Computed values

Calculations on Ga on the Bi site in eulytine (Bi₄Si₃O₁₂) (1 of 8 replaced) with HSE06 yield a theoretical max. energy gap near EF of 4.537 eV and a theoretical energy of the lowest unoccupied state relative to the highest occupied state of 4.537 eV. In experiments on undoped Bi4Si3O12 (I-43d), the optical gap is 4.35 eV (single crystal, transmission cut-off wavelength).
Calculations on RbLiZnTeS in C2221 with r2SCAN yield a mixing enthalpy with respect to I-4m2 RbLiZnTe₂ and I-4m2 RbLiZnS₂ of 26.06 meV atom⁻¹.
With LDA, we obtain for BaCaCdPAs(010) surface in Cmc2₁, orthorhombic (d_slab = 8.6 Å) a theoretical band gap Eg of 0.5 eV.
With HSE06, we obtain for MoNiP(001) surface in Pnma, orthorhombic (d_slab = 10.4 Å) a vacuum work function of 4.0 eV.
With MACE-MPA-0 (machine-learned potential), we obtain for CdHgSeTe(110) surface in Pmc2₁, orthorhombic (d_slab = 7.7 Å) a surface energy per unit area of 0.1 J/m^2.
With PBEsol+SOC, we obtain for TaMnRuGa(110) surface in F-43m, cubic (d_slab = 4.3 Å) a D(E) averaged from about 0.2 eV below to about 0.2 eV above EF of 0.840 states/eV per atom, a largest local spin magnetic moment μ_spin of 2.545 μ_B and a highest atom-resolved orbital moment mL in absolute value of 0.035 μ_B.
Calculations on a neutral Sb interstitial in BaMoSbO6 in P312 (27-atom cell) with r2SCAN yield a maximum displacement of a host atom from its unrelaxed position of 0.675 Å.
With r2SCAN, we obtain for ZrTi₆Sn₄ in R-3m, rhombohedral an a-axis length of 5.705 Å, a c-axis length of 22.57 Å, a theoretical density of 6.682 g/cm³, an average nearest-neighbour interatomic distance of 2.817 Å and an average distance from Sn to its 10 nearest neighbors of 2.966 Å.